Simulation summary

In2Mg3O6 in R3m, rhombohedral was studied in AK13, where its electron band mass equals 0.55 m0.
Au2Pd3Zr in Cmmm, orthorhombic (+1% biaxial strain in the (001) plane) was studied in r²SCAN, where its a equals 4.126 Å, its lattice parameter b equals 12.51 Å, its c-axis lattice parameter equals 3.879 Å, its density equals 13.35 g/cm^3, its avg. NN distance rNN equals 2.817 Å and its d_min(Pd–first shell) equals 2.812 Å.
Within PET-OMat-S (machine-learned potential), Hf2MgN in Cmcm, orthorhombic (remark: without LO-TO splitting) is found to have a highest-frequency Γ mode without LO–TO splitting of 530 1/cm.
Ca2AsN3 in Cmc21 was studied in PET-OMat-S (machine-learned potential), where its elastic Debye temperature θD equals 471.5 K.
HfCuNiAl in F-43m was studied in SevenNet-l3i5 (machine-learned potential), where its V/N equals 14 A^3/atom.
Within PBEsol, scheelite-type lanthanum arsenate is found to have a wavenumber of the lowest-lying optical phonon at the Brillouin zone centre (negative if imaginary) of 111.4 1/cm, an average ε∞ of 4.095, a long-wavelength index of refraction (isotropic average) of 2.023 and an optical birefringence (extraordinary minus ordinary) of -0.016.
Within r²SCAN, Ga2Te5 (digallium pentatelluride) in I4/m, tetragonal is found to have an a of 8.148 Å, a c-axis lattice parameter of 6.919 Å, a density of 5.620 g/cm^3, an avg. NN distance rNN of 2.707 Å, a d_min(Te–first shell) of 2.651 Å and a d_max from Te to its first coordination shell of 3.041 Å. As measured, it has a = 7.913, c = 6.848 Å (X-ray diffraction) and a density of 5.85 g/cm³ (tetragonal).
V2AuCu in P4mm was studied in rev-vdW-DF2, where its average DOS within approximately ±0.2 eV of the Fermi level equals 1.208 states/eV per atom and its average electron speed at the Fermi level equals 2.303 10⁵ m/s.